Calculated properties

We ran PET-OMAD-S+D3(BJ) (machine-learned potential) on an ultrathin sheet of 1T-SnSe2 (P-3m1, #164) (3 layers thick) and found that its cleavage energy is 0.7 J/m^2.
When the (001) face of rock salt ZrN (4.6 Å thick film) is calculated with LDA, the electronic density of states near the Fermi level (within about 0.2 eV) is 0.453 states/eV per atom.
We ran LDA on the point defect Bi(S)⁰ in demicheleite-(I) (BiSI) (24-site supercell, all Δμ = 0 relative to the elemental phases) (remark: doubtful: it includes the strain energy of another functional's geometry) and found that its ΔEf is 1.8 eV.
When TiW3 (Fm-3m) is calculated with PBEsol, the crystal density is 16.03 g cm⁻³, the mean NN distance is 2.722 Å, the a is 6.286 Å, the mean separation ⟨d⟩ between tungsten and its 8 closest neighbors is 2.722 Å and the mean separation ⟨d⟩ between titanium and its 8 closest neighbors is 2.722 Å.
We ran PET-OMat-S (machine-learned potential) on the point defect Mo(Si)⁰ (site 3 of 5) in tetragonal W2MoGeSi5 (I4mm, #107) (36-site supercell, all Δμ = 0 relative to the elemental phases) and found that its ΔEf is 2.5 eV.
We ran PBE+D3 on Al substituting for Cd (site 1 of 3) in Cd3HgSe4 (P3m1) (1 in 12) and found that its calculated width of the largest electronic gap close to EF is 0.221 eV and its calculated ε(lowest unoccupied) − ε(highest occupied) is 0.000 eV.
When the (010) face of monoclinic YIn2Cu3O6 (C2/m, #12) (10.1 Å thick film) is calculated with PBEsol, the calculated Eg^dir is 0.854 eV.
We ran PBE on cubic AgIr3 (Pm-3m, #221) and found that its electronic density of states near the Fermi level (within about 0.4 eV) is 1.484 states/eV per atom, its ħω_p (directional average) is 6.176 eV, its direction-averaged ρλ is 5.066 10⁻¹⁶ Ω m² and its mixing enthalpy (reference states: Ir and Ag, both in space group Fm-3m) is 472.0 meV atom⁻¹.
When monoclinic Zr2Co6Cu6P7 (Pm, #6) is calculated with PBE, the a is 9.155 Å, the b lattice parameter is 3.583 Å, the c-axis lattice parameter is 9.181 Å and the β (conventional cell) is 119.7 degrees.
We ran HSE06@PBE on the (100) surface of SiGe (Pmma) (4.0 Å film, hydrogen-capped) and found that its calculated band-gap energy is 2.8 eV. In experiments on Si0.5Ge0.5 (alloy, amorphous), the optical gap is 1.43 eV (film, hydrogenated a-Si,Ge:H, about 50 at.% Ge, magnetron sputtered, Tauc plot).
When the (11-20) face of trigonal In2AlP2As (P3m1, #156) (8.3 Å thick film) is calculated with LDA (remark: doubtful: it includes the strain energy of another functional's geometry), the γ_surf is 0.7 J/m^2.
We ran r2SCAN+D3(BJ) on an ultrathin sheet of monoclinic ZrTiP2Cl2 (Pm, #6) (layer number N = 1) and found that its mean NN distance is 2.484 Å, its separation of the outermost nuclei along the surface normal is 3.026 Å, its a is 3.584 Å and its b lattice parameter is 6.207 Å.
When IrSe2 (C2/m) is calculated with LDA (remark: doubtful: it includes the strain energy of another functional's geometry), the E_f is -0.3 eV per atom.
We ran AM05 on ThCr2Si2-type BaZn2P2 and found that its electronic density of states near the Fermi level (within about 0.2 eV) is 0.040 states/eV per atom.
When β-FeP4 (C2/c, #15) is calculated with PBEsol, the a is 5.025 Å, the b lattice parameter is 10.33 Å, the c-axis lattice parameter is 11.01 Å, the crystal density is 4.176 g cm⁻³, the mean NN distance is 2.193 Å and the β (conventional cell) is 90.91 degrees. Experimentally, FeP4 (C2/c) has a = 5.054, b = 10.407, c = 11.069 Å (crystal structure determination, on the paper's own axes). Experimentally, FeP4 (monoclinic, P21/c) has a density of 4.13 g/cm³ (298 K, X-ray density).
When the point defect Cl(O) (4-fold site) in orthorhombic LaLuO3 (Pnma, #62) (dopant: Cl, 8.33%) is calculated with r2SCAN+rVV10, the largest local magnetic moment (spin contribution) is 0.203 μ_B.
When the (0001) surface of hcp Rh (P63/mmc) (4.3 Å film) is calculated with WC, the electronic density of states near the Fermi level (within about 0.2 eV) is 1.887 states/eV per atom.
When the (001) face of FeSi-type CoGe (4.6 Å thick film) is calculated with PBE, the γ_surf is 1.2 J/m^2.
When the (11-20) face of rhombohedral GeSnSSe (R3m, #160) (6.0 Å thick film) is calculated with r2SCAN, the electron affinity χ is 4.2 eV.
When cubic Ni (Fm-3m, #225) is calculated with PBEsol, the electronic density of states near the Fermi level (within about 0.4 eV) is 1.532 states/eV per atom, the spin polarization ratio near the Fermi energy is -63.84 %, the G_VRH is 111.9 GPa, the Young's modulus (Voigt–Reuss–Hill average) is 289.4 GPa, the elastic stiffness c11 is 326.5 GPa and the elastic stiffness c12 is 186.7 GPa. Experiment gives it a shear modulus of 76 GPa (electroformed), a Young's modulus of 200 GPa (annealed), a C11 of 248.1 GPa (fcc, 298 K) and a C12 of 150.8 GPa (0 K).
We ran PBEsol on the (100) face of β-InGaO3 (12.7 Å thick film) and found that its electron affinity χ is 5.0 eV.
When the (100) face of monoclinic Nb3Co8 (C2/m, #12) (4.0 Å thick film) is calculated with PBE, the mean NN distance is 2.407 Å, the film thickness t from the outermost nuclear positions is 3.155 Å and the separation of the closest pair of atoms is 2.364 Å.
When Hf substituting for Th in ThB6 (Pm-3m) (1 in 4) is calculated with r2SCAN, the electronic density of states near the Fermi level (within about 0.4 eV) is 0.230 states/eV per atom.
We ran LDA on the (100) surface of Al3In (I4/mmm) (10.5 Å film) and found that its WF is 4.4 eV.